{"formula": "D022 VPd3 (100)", "sg": "I4/mmm", "case": "film thickness 5.7 Å", "xc": "GGA-PBEsol", "work function Φ [eV]": 4.71}
{"formula": "GaAl2As3", "sg": "Imm2", "xc": "GGA-PBE", "remark": "doubtful: it includes the strain energy of another functional's geometry", "enthalpy of formation [eV per atom]": -0.43}
{"formula": "Ta2NbN3", "sg": "P3", "xc": "r²SCAN", "density of states within about 0.4 eV of the Fermi energy [states/eV per atom]": 0.097}
{"formula": "NiCu3", "sg": "R-3m", "case": "(11-20) surface, 4.9 Å film", "xc": "MACE-MPA-0 (machine-learned potential)", "specific surface energy [J m⁻²]": 1.75}
{"formula": "CoPtGeSi", "sg": "Pmc21", "case": "(010) surface, 6.0 Å film", "xc": "GGA-PBE", "computed E_gap [eV]": 0.00}
{"formula": "ordered Hf0.75Ti0.25N", "sg": "R-3m", "xc": "optB88-vdW", "density of states within about 0.4 eV of the Fermi energy [states/eV per atom]": 0.341}
{"formula": "Sn2Si4CGe5", "sg": "P1", "case": "neutral Ge self-interstitial, calculated in a cell of 24 atoms", "xc": "TASK", "computed E_LUMO − E_HOMO [eV]": 0.054}
{"formula": "Bi3SbS2Te4", "case": "two-dimensional structure", "xc": "GGA-PBEsol", "remark": "doubtful", "electron affinity [eV]": 4.44}
{"formula": "LaNiBN", "sg": "P4/nmm", "xc": "WC", "density of states within about 0.4 eV of the Fermi energy [states/eV per atom]": 0.404}
{"formula": "ordered GeS0.5Se0.5", "sg": "P21/m", "case": "two-dimensional structure, 2 layers thick", "xc": "LDA", "hole effective mass (harmonic mean over directions) [m_e]": 0.170}
{"formula": "Sc2InY3Al6N12", "sg": "P31m", "xc": "GGA-PBE", "electron effective mass [m_e]": 0.28}
{"formula": "baddeleyite-type titania", "sg": "P21/c", "xc": "SevenNet-0 (machine-learned potential)", "cell volume per atom [Å³/atom]": 9.9, "measured": "volume 8.68 Å³/atom (diffraction)"}
{"formula": "ordered RuP0.5Sb0.5", "sg": "Pmn21", "case": "neutral P-site vacancy, calculated in a cell of 32 atoms", "xc": "GGA-PBE", "density of states within about 0.4 eV of the Fermi energy [states/eV per atom]": 0.707}
{"formula": "MoSTe", "sg": "Cm", "xc": "LDA", "remark": "doubtful: it includes the strain energy of another functional's geometry", "enthalpy of formation [eV per atom]": -0.68}
{"formula": "SiO2 (silicon dioxide)", "case": "(110)-oriented slab, about 12 Å thick, with sulfur in place of the outermost oxygen", "xc": "r²SCAN", "electron affinity [eV]": 3.86}
{"formula": "LaSc2RuO6", "sg": "R3", "case": "substitutional N on the O site (3-fold site), 1/24 substitution", "xc": "r²SCAN", "net μ_spin per cell [μ_B]": 5, "max. atomic spin moment m_s [μ_B]": 0.904}
{"formula": "MgZnSi2N4", "sg": "Pc", "case": "neutral Mg vacancy, 32-atom cell", "xc": "HSE06", "computed width of the largest electronic gap close to E_F [eV]": 3.584, "computed E_LUMO − E_HOMO [eV]": 0.192, "net μ_spin per cell [μ_B]": 2, "max. atomic spin moment m_s [μ_B]": 0.467}
{"formula": "Ag2CuAl", "sg": "I-4m2", "xc": "GGA-PBEsol", "cell volume per atom [Å³/atom]": 14.9}
{"formula": "3R-WS2", "sg": "R3m", "xc": "LDA", "hole effective mass (harmonic mean over directions) [m_e]": 0.576, "measured": "WS2 (single-layer 2H, P63/mmc): hole mass 0.45 m_e (monolayer, doped, 85 K, ARPES)"}
{"formula": "LiCaN (010)", "sg": "Pnma", "case": "film thickness 5.4 Å", "xc": "r²SCAN", "electron affinity [eV]": 2.46}
{"formula": "TiZrCN", "sg": "P4mm", "case": "B substituting for C (next to 5 Ti and 1 Zr), 1 in 8", "xc": "PET-OMat-S (machine-learned potential)", "energy of substitution [eV]": 0.79}
{"formula": "ordered GaAs0.5Sb0.5", "sg": "R3m", "case": "neutral Sb on the Ga site (next to 4 As), calculated in a cell of 32 atoms", "xc": "LDA", "remark": "doubtful", "density of states within about 0.4 eV of the Fermi energy [states/eV per atom]": 0.119}
{"formula": "Zr3N4 (zirconium(IV) nitride)", "sg": "I41/amd", "case": "neutral Cu in an interstitial position, 28-atom cell, N-rich growth conditions", "xc": "GGA-PBE", "defect formation energy [eV]": 2.43}
{"formula": "Hf2CN", "sg": "R-3m", "xc": "GGA-PBEsol", "unit-cell edge length a [Å]": 3.219, "c [Å]": 15.76}
{"formula": "ZrSiO4 (zirconium orthosilicate)", "sg": "F-43m", "case": "(110) slab, film thickness 5.8 Å", "xc": "HSE06@PBE", "electron affinity [eV]": 3.63}
{"formula": "ordered Ba1.5Sr0.5OI2", "sg": "Cm", "xc": "MACE-MPA-0 (machine-learned potential)", "bulk modulus B [GPa]": 23}
{"formula": "ZrO2", "sg": "Pca21", "xc": "PBE0", "computed width of the largest electronic gap close to E_F [eV]": 6.282, "computed E_LUMO − E_HOMO [eV]": 6.282, "measured": "ZrO2 (phase not stated): band gap 6.0 eV (298 K)"}
{"formula": "Cd2AsBr (11-20)", "sg": "P3m1", "case": "film thickness 6.7 Å", "xc": "PBE+D3(BJ)", "remark": "doubtful: it includes the strain energy of another functional's geometry", "specific surface energy [J m⁻²]": 0.34}
{"formula": "fergusonite YNbO4", "sg": "C2/c", "case": "neutral Y vacancy, 24-atom cell", "xc": "r²SCAN", "net μ_spin per cell [μ_B]": 3, "max. atomic spin moment m_s [μ_B]": 0.577}
{"formula": "rhombohedral bismuth (11-20)", "case": "film thickness 4.6 Å", "xc": "LDA", "work function Φ [eV]": 4.08, "measured": "Bi (α-As type, R-3m): work function 4.3 eV"}
{"formula": "Hf2AuAl3", "sg": "R-3m", "case": "neutral Al-site vacancy, supercell size: 24 atoms, reference: pure elements", "xc": "LDA", "defect formation energy [eV]": 2.46}
{"formula": "GeScBiSe2Te2", "sg": "Pmm2", "xc": "GGA-PBEsol", "remark": "doubtful: it includes the strain energy of another functional's geometry", "enthalpy of formation [eV per atom]": -0.53}